DFT results

[hybrid DFT (HSE06)] monoclinic CdV4O11 (C2/m): lattice thermal conductivity along a at 300 K by the Boltzmann equation in HSE06 = 0.74 W/(m K), lattice thermal conductivity along b at 300 K by the Boltzmann equation in HSE06 = 2.88 W/(m K), lattice thermal conductivity along c at 300 K by the Boltzmann equation in HSE06 = 1.16 W/(m K), free path beyond which half of the heat is carried at 300 K by the Boltzmann equation in HSE06 = 1.8 nm, mean lattice thermal conductivity with one isotope of each element at 300 K by the Boltzmann equation in HSE06 = 1.62 W/(m K), share of the heat-carrying phonons' scattering that is by four-phonon collisions at 300 K by the Boltzmann equation in HSE06 = 33.0 %
[hybrid DFT (HSE06)] CuZn2AlTe4 (I-4): theoretical band gap = 2.0 eV
[DFT (r2SCAN)] trigonal TiFe4Co2Al2Si3 (0001) surface (P-3m1), nonmagnetic calculation: surface energy = 2.9 J/m²
[r2SCAN+rVV10] monoclinic NaAsSeS (Pm): bulk modulus = 28 GPa
[hybrid DFT (HSE06)] hexagonal BeWN2 (P6_3mc): theoretical band gap = 1.9 eV
[AMSET without the carriers' screening of phonons (r2SCAN's bands fitted to HSE06's, with spin-orbit coupling)] monoclinic Cu2AgSnP7 (P2_1): mobility with 10¹⁹ electrons per cm³ at 600 K by AMSET = 131 cm²/(V s)
[r2SCAN+rVV10] hexagonal Ba3O (21-30) surface (P6_3/mcm) (remark: perhaps lowered by a distortion): surface energy = 0.3 J/m²
[r2SCAN+U] monoclinic Cu2NiO4 (C2/c): density = 6.11 g/cm³, energy above competing phases = 143 meV/atom
[G0W0 from r2SCAN (with r2SCAN's spin-orbit coupling added)] cubic Rb4Au3Br (Im-3m), gap: G0W0, wavelength: 589, thickness: 500: theoretical band gap with spin-orbit coupling = 2.78 eV, theoretical excess of the least direct gap over the band gap with spin-orbit coupling = 0.00 eV
[hybrid DFT (HSE06)] RbHfON (Pbca): theoretical band gap = 3.0 eV
[DFT (r2SCAN)] hexagonal BaCo2Al9 (P6/mmm): resistivity at 300 K = 14 μΩ cm [measured: resistivity = 16 μΩ cm (hexagonal BaFe2Al9 type, single crystal, along c, 300 K, four-probe resistance)]
[r2SCAN+U, quasi-harmonic to first order] AlTi(BO3)2 (R-3): mean linear thermal expansion at 300 K by r2SCAN+U = 5.5 10⁻⁶/K, mean linear thermal expansion from 300 to 1000 K by r2SCAN+U = 7.1 10⁻⁶/K, mean Grüneisen parameter at 300 K by r2SCAN+U = 1.15, thermal pressure coefficient at 300 K by r2SCAN+U = 3.21 MPa/K
[DFT (r2SCAN)] CaRhIn2 (Cmcm), (010) surface: work function = 2.8 eV
[optB86b-vdW] orthorhombic HgZn2Al2 (Immm): energy of formation = 0.1 eV per atom
[r2SCAN+rVV10] tetragonal AgZnAuSiTe4 (I-4), temperature: 300: lattice thermal conductivity along c at 300 K by the Boltzmann equation in r2SCAN = 0.35 W/(m K)
[DFT (r2SCAN)] tetragonal Zr2Al5Si (P-4m2): bulk modulus = 114 GPa
[Slack's formula on r2SCAN's elastic constants] CsRbZrTe3 (P21/c): lattice thermal conductivity at 300 K by Slack's formula = 0.1 W/(m K)
[r2SCAN+U] Ni9O14 (C2/m): largest atomic moment = 1.65 μB, magnetisation = 0.00 T, lead of parallel spins over the best other order = -83 meV per magnetic atom
[DFT (r2SCAN)] tetragonal BaFe2Ge2 (I4/mmm): largest atomic moment = 2.77 μB, magnetisation = 0.00 T, size of the spin polarisation at Fermi level = 0.00 %, lead of parallel spins over the best other order = -97 meV per magnetic atom
[DFT (r2SCAN)] YbLu3AlSiO9 (P21/c): bulk modulus = 142 GPa
[DFT (r2SCAN)] rhombohedral Zr2CN (R-3m), spin-orbit: if heavy: phonon-limited resistivity at 300 K along the best direction in r2SCAN, with any correction for spin-orbit coupling = 12.59 μΩ cm, ratio of the highest to the lowest resistivity by direction in r2SCAN, with any correction for spin-orbit coupling = 1.04, phonon-limited resistivity at 77 K by Ziman's formula in r2SCAN, with any correction for spin-orbit coupling = 0.80 μΩ cm, rise of the phonon-limited resistivity with temperature at 300 K in r2SCAN, with any correction for spin-orbit coupling = 0.475 % per K, Drude lifetime of the electrons at 300 K in r2SCAN, with any correction for spin-orbit coupling = 8.9 fs, plasma energy in r2SCAN, with any correction for spin-orbit coupling = 6.55 eV
[the Bethe-Salpeter equation (on r2SCAN's bands)] CoVO4 (Cmcm): binding energy of the lowest singlet exciton by the Bethe-Salpeter equation = 0.669 eV, separation of the lowest singlet from the first that isn't dark = 465 meV, height of the lowest singlet exciton above the lowest triplet = 483.9 meV
[DFT-PBEsol] rhombohedral TiTa3 (R3m): shear modulus = 51 GPa, Young's modulus = 141 GPa
[DFT (r2SCAN)] orthorhombic Cs2Hf2Ge3Ta2O16 (100) surface (Cmm2): surface energy = 0.8 J/m²